DFT results

1. Al₇NdSr₆O₁₈ (space group R3̄, No. 148): r2SCAN meta-GGA atomic volume 13.3 Å³ per atom
2. CdCs₂GeTe₄ (space group Fddd, No. 70): r²SCAN+rVV10 atomic volume 42.1 Å³ per atom
3. Ir4Si (space group Cmmm): r2SCAN meta-GGA atomic volume 14.6 Å³ per atom
4. WNb₂Zr (space group Fm3̄m, No. 225): GGA-PBEsol atomic volume 17.7 Å³ per atom
5. PdKCsC₂ (space group P4₁2₁2, No. 92): GGA-PBEsol atomic volume 25.9 Å³ per atom
6. Al₈Mn₂C₅ (space group R3̄m, No. 166): r2SCAN meta-GGA atomic volume 13.2 Å³ per atom
7. Mg2GeS4 (space group Imma): r²SCAN+rVV10 atomic volume 20.0 Å³ per atom
8. RbSnBi (space group I-42d): r2SCAN meta-GGA atomic volume 39.6 Å³ per atom
9. ZnPbF₆ (space group R3̄, No. 148): r2SCAN meta-GGA atomic volume 13.8 Å³ per atom [measured: volume 13.86 Å³/atom (diffraction)]
10. LaFe6Pd2TlSb24 (space group P2): GGA-PBEsol atomic volume 22.4 Å³ per atom
11. RbVWO6 (space group Cc): r2SCAN meta-GGA atomic volume 14.5 Å³ per atom
12. In₂ZnGeN₄ (space group I4̄2m, No. 121): r2SCAN meta-GGA atomic volume 13.4 Å³ per atom
13. KSrGeNbO₆ (space group F4̄3m, No. 216): r2SCAN meta-GGA atomic volume 11.8 Å³ per atom
14. In₃Au₂Cs (space group P3̄m1, No. 164): r2SCAN meta-GGA atomic volume 31.4 Å³ per atom
15. V₆Ir₅AlO₂₄ (space group Cmm2, No. 35): r²SCAN+U atomic volume 10.1 Å³ per atom
16. monoclinic BiSrO₃: HSE06 hybrid DFT atomic volume 15.4 Å³ per atom [measured: volume 15.38 Å³/atom (diffraction)]